How well do first-principles methods describe Sr2LaTa3O11 (Immm)?

### Volume
| source | value | notes |
|---|---|---|
| DFT (r2SCAN) | 14.34 Å³/atom | calculated |
| hybrid DFT (HSE06) | 14.34 Å³/atom | calculated |
| measured | 13.71 Å³/atom | diffraction |